Computed values

- orthorhombic TaNbP2 (Imm2): GGA-PBE (remark: without LO-TO splitting) ω_max(Γ) 392 cm⁻¹
- tetragonal GeO2, at 3 GPa: TPSS (remark: without LO-TO splitting) ω_max(Γ) 838 cm⁻¹ [measured: GeO2 (rutile, P42/mnm) at ambient pressure: highest zone-centre phonon 870 cm⁻¹ (single crystal, B2g, Raman)]
- trigonal ZrTiS2Se2 (P3m1): PBE+D3(BJ) (remark: without LO-TO splitting) ω_max(Γ) 343 cm⁻¹
- AlB2-type YB2: GGA-PBE (remark: without LO-TO splitting) ω_max(Γ) 597 cm⁻¹
- orthorhombic InAlPSb (Pmm2): GGA-PBEsol (remark: without LO-TO splitting) ω_max(Γ) 367 cm⁻¹
- GeSi3 (Imm2), +1.5% biaxial strain in the (010) plane: SevenNet-0 (machine-learned potential) (remark: without LO-TO splitting) ω_max(Γ) 389 cm⁻¹ [measured: Si0.75Ge0.25 (diamond-type random alloy, Fd-3m): highest zone-centre phonon 502 cm⁻¹ (film, 300 K, Raman scattering)]
- GeSi2 (P-3m1), +1.2% uniaxial strain along [1-100]: Tersoff (force field) (remark: without LO-TO splitting) ω_max(Γ) 517 cm⁻¹
- trigonal Ca2TiNbSe6 (P-3m1): PET-OMAD-S (machine-learned potential) (remark: without LO-TO splitting) ω_max(Γ) 298 cm⁻¹
- tetragonal PbTiO3 (P4mm): GGA-PBE (remark: without LO-TO splitting) ω_max(Γ) 750 cm⁻¹ [measured: highest zone-centre phonon 626.8 cm⁻¹ (tetragonal perovskite, ceramic, 300 K, unpolarised Raman)]
- Hf3Si3N8 (R-3m): PET-OMat-S (machine-learned potential) (remark: without LO-TO splitting) ω_max(Γ) 836 cm⁻¹
- tetragonal Ba2ZrSnO6 (P4/mmm): SevenNet-0 (machine-learned potential) (remark: without LO-TO splitting) ω_max(Γ) 708 cm⁻¹
- tetragonal GaAl3N4 (P-4m2): r²SCAN (remark: without LO-TO splitting) ω_max(Γ) 839 cm⁻¹
- monoclinic WMo3O12 (Pm): rVV10 (remark: without LO-TO splitting) ω_max(Γ) 1008 cm⁻¹
- CaCoF4 (Cmmm): GGA-PBEsol (remark: without LO-TO splitting) ω_max(Γ) 479 cm⁻¹
- trigonal MgHgZnTe3 (P3m1), -4.5% biaxial strain in the (0001) plane: MACE-MPA-0 (machine-learned potential) (remark: without LO-TO splitting) ω_max(Γ) 257 cm⁻¹
- Bi2SSeTe, 2D sheet, -0.75% biaxial strain in its plane: GGA-PBEsol (remark: without LO-TO splitting) ω_max(Γ) 234 cm⁻¹
- hexagonal AgCu2Co (P-6m2): GGA-PBEsol (remark: without LO-TO splitting) ω_max(Γ) 265 cm⁻¹
- fluorite-type SnO2 (Fm-3m), on the lattice of ZrO2: MACE-MPA-0 (machine-learned potential) (remark: without LO-TO splitting) ω_max(Γ) 499 cm⁻¹ [measured: unstrained SnO2 (P42/mnm): highest zone-centre phonon 781 cm⁻¹ (Raman)]
- MoSeTe, 2D sheet: GGA-PBE (remark: without LO-TO splitting) ω_max(Γ) 316 cm⁻¹
- orthorhombic TaW2 (Fmmm), +1.2% biaxial strain in the (001) plane: MACE-MPA-0 (machine-learned potential) (remark: without LO-TO splitting) ω_max(Γ) 181 cm⁻¹
- orthorhombic GaB3N2P2 (Pmm2): PET-OMAD-S+D3(BJ) (machine-learned potential) (remark: without LO-TO splitting) ω_max(Γ) 1455 cm⁻¹
- Hg2SSe (P3m1), -3% biaxial strain in the (0001) plane: SevenNet-0 (machine-learned potential) (remark: without LO-TO splitting) ω_max(Γ) 236 cm⁻¹
- cubic AgCd (Pm-3m): PET-OMat-S (machine-learned potential) (remark: without LO-TO splitting) ω_max(Γ) 122 cm⁻¹
- tetragonal Zn4ZrP2As2 (P4/mmm): MACE-MPA-0 (machine-learned potential) (remark: without LO-TO splitting) ω_max(Γ) 347 cm⁻¹
- tetragonal CdHgSe2 (P-4m2): GGA-PBE (remark: without LO-TO splitting) ω_max(Γ) 167 cm⁻¹
- alpha-Zr: r²SCAN (remark: without LO-TO splitting) ω_max(Γ) 144 cm⁻¹
- HfNiGe (F-43m): LAK (remark: without LO-TO splitting) ω_max(Γ) 249 cm⁻¹
- rhombohedral Bi3SbTe6 (R-3m): MACE-MPA-0+D3(BJ) (machine-learned potential) (remark: without LO-TO splitting) ω_max(Γ) 163 cm⁻¹
- tetragonal WMo (P4/mmm), on the lattice of WRu: RPBE (remark: without LO-TO splitting) ω_max(Γ) 246 cm⁻¹
- Hf2ZrV2O10 (R3m): PET-OMat-S (machine-learned potential) (remark: without LO-TO splitting) ω_max(Γ) 597 cm⁻¹
- tetragonal BiOBr: PBE+D3(BJ) (remark: without LO-TO splitting) ω_max(Γ) 452 cm⁻¹
- Ge3Si5 (Pmm2): GGA-PBEsol (remark: without LO-TO splitting) ω_max(Γ) 487 cm⁻¹